Simulation summary

crystal & space group & system & theory & remark & result & measured \\
\hline
Sr3HfGe2O9 & P-3m1 & - & r²SCAN+D3(BJ) & - & calculated maximum gap around the Fermi energy 3.319 eV; calculated E$_{gap}$ (HOMO-LUMO) 3.319 eV & - \\
ZrTi2SnS8 & P2/m & - & HSE06+D3(BJ) & - & calculated maximum gap around the Fermi energy 0.726 eV; calculated E$_{gap}$ (HOMO-LUMO) 0.726 eV & - \\
Ga7P4As3 & Imm2 & - & DFT-HSE06 & - & calculated maximum gap around the Fermi energy 1.965 eV; calculated E$_{gap}$ (HOMO-LUMO) 1.965 eV & - \\
monoclinic H$_{2}$CdO$_{2}$ & - & - & DFT-PBEsol & - & calculated maximum gap around the Fermi energy 1.605 eV; calculated E$_{gap}$ (HOMO-LUMO) 1.605 eV & H2CdO2 (P-3m1): band gap 4.45 eV (nanostructure, 40 nm, optical absorption) \\
ordered In$_{0.25}$Ga$_{0.375}$Al$_{0.375}$N & Cm, no. 8 & neutral N vacancy (V$_{\mathrm{N}}$) (site 4 of 8), supercell size: 32 atoms & DFT-HSE06 & doubtful & calculated maximum gap around the Fermi energy 1.812 eV; net spin magnetization integrated over the cell 1 μ_B & - \\
Li$_{2}$TiO$_{3}$ & C2/c, no. 15 & neutral Li-on-Ti antisite defect (Li$_{\mathrm{Ti}}$), supercell size: 36 atoms & DFT-HSE06 & - & calculated maximum gap around the Fermi energy 2.110 eV; calculated E$_{gap}$ (HOMO-LUMO) 1.186 eV; net spin magnetization integrated over the cell 3 μ_B; largest single-site spin moment (m$_{max}$) 0.613 μ_B & - \\
Sb$_{2}$Se$_{2}$Te & R3m, no. 160 & - & HSE06+D3(BJ) & doubtful & calculated maximum gap around the Fermi energy 0.640 eV; calculated E$_{gap}$ (HOMO-LUMO) 0.640 eV & - \\
Rb$_{4}$IrO$_{4}$ & C2/m, no. 12 & neutral O self-interstitial (O$_{\mathrm{i}}$), supercell size: 36 atoms & r²SCAN0 & doubtful & calculated maximum gap around the Fermi energy 2.742 eV & - \\
rhombohedral BiFeO3 & R3c & Lu substituting for Bi, 1 in 8 & B3LYP & - & calculated maximum gap around the Fermi energy 3.475 eV; calculated E$_{gap}$ (HOMO-LUMO) 3.475 eV; net spin magnetization integrated over the cell 0.000 μ_B; largest single-site spin moment (m$_{max}$) 4.018 μ_B & - \\
ordered Sc$_{0.875}$Al$_{0.125}$N & Pmmm, no. 47 & O-on-N substitution (O$_{\mathrm{N}}$) (site 1 of 4), substituted fraction x = 1/16 & r²SCAN+D3(BJ)-ATM & - & calculated maximum gap around the Fermi energy 0.557 eV; calculated E$_{gap}$ (HOMO-LUMO) 0.000 eV & - \\
SrSnSeTe & Pmm2, no. 25 & - & DFT-HSE06 & - & calculated maximum gap around the Fermi energy 0.867 eV; calculated E$_{gap}$ (HOMO-LUMO) 0.867 eV & - \\
GeSb$_{4}$S$_{7}$ & P$\bar{3}$m1, no. 164 & - & DFT-HSE06 & - & calculated maximum gap around the Fermi energy 0.689 eV; calculated E$_{gap}$ (HOMO-LUMO) 0.689 eV & - \\
InGa$_{3}$Al$_{2}$As$_{6}$ & C2, no. 5 & Zn-on-Ga substitution (Zn$_{\mathrm{Ga}}$) (site 1 of 2), substituted fraction x = 1/12 & rev-vdW-DF2 & - & calculated maximum gap around the Fermi energy 0.638 eV; calculated E$_{gap}$ (HOMO-LUMO) 0.000 eV & - \\
cubic Rb$_{2}$TiF$_{6}$ & Fm$\bar{3}$m, no. 225 & S-on-F substitution (S$_{\mathrm{F}}$), substituted fraction x = 1/24 & DFT-PBEsol & - & calculated maximum gap around the Fermi energy 1.720 eV; calculated E$_{gap}$ (HOMO-LUMO) 0.666 eV & - \\
Al$_{3}$P$_{2}$As & P3m1, no. 156 & - & DFT-r2SCAN & - & calculated maximum gap around the Fermi energy 1.687 eV; calculated E$_{gap}$ (HOMO-LUMO) 1.687 eV & - \\
alpha-Cs$_{2}$CdI$_{4}$ & P2$_{1}$/m, no. 11 & Au-on-Cd substitution (Au$_{\mathrm{Cd}}$), substituted fraction x = 1/4 & PBEsol+D3(BJ) & - & calculated maximum gap around the Fermi energy 2.304 eV; calculated E$_{gap}$ (HOMO-LUMO) 0.000 eV & - \\
Na$_{6}$OTe$_{2}$ & P$\bar{3}$m1, no. 164 & neutral O self-interstitial (O$_{\mathrm{i}}$), supercell size: 27 atoms & r²SCAN+D3(BJ) & - & calculated maximum gap around the Fermi energy 2.087 eV; calculated E$_{gap}$ (HOMO-LUMO) 2.087 eV & - \\
ordered Hf$_{0.75}$Ti$_{0.25}$SSe & P$\bar{3}$m1, no. 164 & Cl-on-S substitution (Cl$_{\mathrm{S}}$) (site 2 of 2), substituted fraction x = 1/12 & HSE06+D3(BJ) & - & calculated maximum gap around the Fermi energy 0.392 eV; calculated E$_{gap}$ (HOMO-LUMO) 0.000 eV & - \\
LuAlO3 & Imma & Pb substituting for Al, 1 in 8 & r²SCAN0 & - & calculated maximum gap around the Fermi energy 2.437 eV; calculated E$_{gap}$ (HOMO-LUMO) 2.083 eV; net spin magnetization integrated over the cell 1 μ_B; largest single-site spin moment (m$_{max}$) 0.230 μ_B & - \\
In$_{4}$Al$_{7}$GeP$_{12}$ & P1, no. 1 & intermediate pair configuration & DFT-HSE06 & - & calculated maximum gap around the Fermi energy 1.231 eV; calculated E$_{gap}$ (HOMO-LUMO) 0.704 eV & - \\
Rb$_{4}$CdP$_{2}$ & R$\bar{3}$m, no. 166 & Ge-on-P substitution (Ge$_{\mathrm{P}}$), substituted fraction x = 1/8 & DD-RSH-CAM & doubtful & calculated maximum gap around the Fermi energy 1.171 eV; calculated E$_{gap}$ (HOMO-LUMO) 1.171 eV & - \\
stannite Cu2ZnGeS4 & I-42m & In substituting for Zn, 1 in 5 & DFT-HSE06 & - & calculated maximum gap around the Fermi energy 1.294 eV; calculated E$_{gap}$ (HOMO-LUMO) 0.000 eV & undoped Cu2ZnGeS4 (stannite, I-42m): band gap 2.25 eV (300 K, direct) \\
CsPb$_{2}$F$_{5}$ & I4/mmm, no. 139 & neutral F vacancy (V$_{\mathrm{F}}$) (2-fold site), supercell size: 32 atoms & DFT-HSE06 & - & calculated maximum gap around the Fermi energy 1.948 eV; calculated E$_{gap}$ (HOMO-LUMO) 1.190 eV; net spin magnetization integrated over the cell 1 μ_B & - \\
HgZnSTe & P2 & Bi substituting for Te (next to 1 Hg and 3 Zn), 1 in 6 & DFT (LDA) & - & calculated maximum gap around the Fermi energy 0.254 eV; calculated E$_{gap}$ (HOMO-LUMO) 0.000 eV & - \\